compound  symmetry  system  observed  theory  result
SrAgPb  P63/mmc  -  -  r2SCAN  formation enthalpy -0.4 eV per atom
Sr2CrRuO6 (strontium chromium ruthenium oxide)  R-3  transition: Curie  -  r2SCAN linear response  linear-response Curie–Weiss temperature ΘCW -850 K; energy width of the spin-wave dispersion from a linear-response (LR) calculation 164 meV
CsNaBa2I4  P21/c  -  -  r2SCAN+rVV10  volume 44 Å³/atom
AlBS3  P-1  -  -  HSEsol  formation enthalpy -0.7 eV per atom
CsTcCl6 (cesium technetium chloride)  C2/c  -  -  r2SCAN+rVV10  calculated band gap 0.0 eV
Cs2RbNpO5  P4/mmm  -  -  r2SCAN  volume 21 Å³/atom
BaCoO3 (barium cobalt oxide)  R-3m  -  BaCoO3 (hexagonal, chains of face-sharing CoO6 octahedra, P63/mmc): ordered moment 0.53 μB (for Co, neutron powder diffraction)  r2SCAN  maximum atomic magnetic moment μ_max 0.72 μB; Js 0.19 T; spin polarization ratio at the Fermi energy (absolute value) 100 %; E(lowest non-FM order) − E(FM) 7 meV per magnetic atom
YPtGe (yttrium platinum germanide)  P-6m2  -  -  r2SCAN  magnetization M 0.0 μB/atom
CsK2Cu2Cl7 (cesium potassium copper chloride)  Ccce  double counting: following, kelvin: 600  -  PBEsol+DMFT at 600 K  DMFT magnetic-ion character of the band-edge states (lesser of the two edge values, 0 if there is no gap or a broad band defines it) 0.0 %
RbKMnCl5 (rubidium potassium manganese chloride)  Pmmm  -  -  r2SCAN+U  magnetization M 0.0 μB/atom
LiLa2RuO6 (lithium lanthanum ruthenium oxide)  P42/n  -  -  HSE06  calculated band gap 2.5 eV
TmAgTe2 (thulium silver telluride)  Pmc21  -  -  r2SCAN+rVV10  volume 33 Å³/atom
Li-Mg-Pb compound Li2Mg3Pb2  Ibam  -  -  r2SCAN  formation enthalpy -0.3 eV per atom
KVO3 (potassium vanadium oxide)  Cmcm  -  KVO3 (orthorhombic, Pbcm): formation enthalpy -1170 kJ/mol  r2SCAN  formation enthalpy -2.5 eV per atom
TlLu2SCl5  P-1  -  -  PBE  volume 33 Å³/atom
CuTiO3  Cc  -  -  r2SCANh  volume 10 Å³/atom
Mn3O5 (manganese oxide)  Cmcm  -  -  r2SCAN+U  magnetization M 1.4 μB/atom
CsSc(SH)4  I-4  -  -  G₀W₀@r2SCAN, before the exciton  calculated Eg (G0W0, no excitonic correction) 5.87 eV
Ba-La-Fe compound BaLaFe7  R-3m  -  -  r2SCAN  magnetization M 1.9 μB/atom
La-Au compound LaAu2  P6/mmm  -  -  r2SCAN  formation enthalpy -0.9 eV per atom
Zn2NBr  Pna21  -  -  HSE06  magnetization M 0.0 μB/atom
CsCo2ClF5  Cc  -  -  r2SCAN  formation enthalpy -2.2 eV per atom
Cs2ThCl6  P-3m1  -  -  r2SCAN  ε_elec from r2SCAN 2.73
NaBaAs (sodium barium arsenide)  P4/nmm  -  -  r2SCAN  calculated band gap 0.8 eV
KMo2Cl4F3  C2  -  -  r2SCAN  density 3.39 g/cm^3; cohesive energy of the solid 3.94 eV per atom
ilmenite NaBiO3(0001)  R-3  against: water  -  r2SCAN+rVV10  semilocal ionization energy 6.07 eV; χ (semilocal DFT) 4.35 eV
Li3GaAs2 (lithium gallium arsenide)  Pn-3m  -  -  r2SCAN  formation enthalpy -0.6 eV per atom
RhNb3S6  P6322  -  -  r2SCAN  magnetization M 0.0 μB/atom
Nb2CO2  R-3m  -  -  r2SCAN+rVV10  formation enthalpy -1.8 eV per atom
Eu2GeSe4  P21  -  -  r2SCAN  magnetization M 2.0 μB/atom
AlB2AsO6  C2  -  -  HSE06  calculated smallest direct band-gap energy Eg,dir 6.47 eV
BiBrCl2  Pnma  -  -  r2SCAN+D4  density 5.21 g/cm^3; energy relative to the most stable decomposition products 21 meV/atom